| formula | space group | case | functional | result | measured |
|---|---|---|---|---|---|
| trigonal Co1 Ge4 Ni6 | #156 | neutral native Ge interstitial, 33-atom cell, from the pure elements | DFT-PBEsol | formation enthalpy 0.2 eV | - |
| Ca3Ag3As2Sb | P-62m | (10-10) surface, 18.7 Å film | PBEsol+D3(BJ) | WF 2.3 eV | - |
| monoclinic S1 Sb4 Se1 Te4 | #8 | 2D form, 1 layer | DFT (LDA) | computed direct band gap 0.858 eV | - |
| tetragonal N2 Te1 U2 | #139 | - | DFT (r2SCAN) | volume per atom 19 Å³/atom | volume = 19.80 Å³/atom (diffraction) |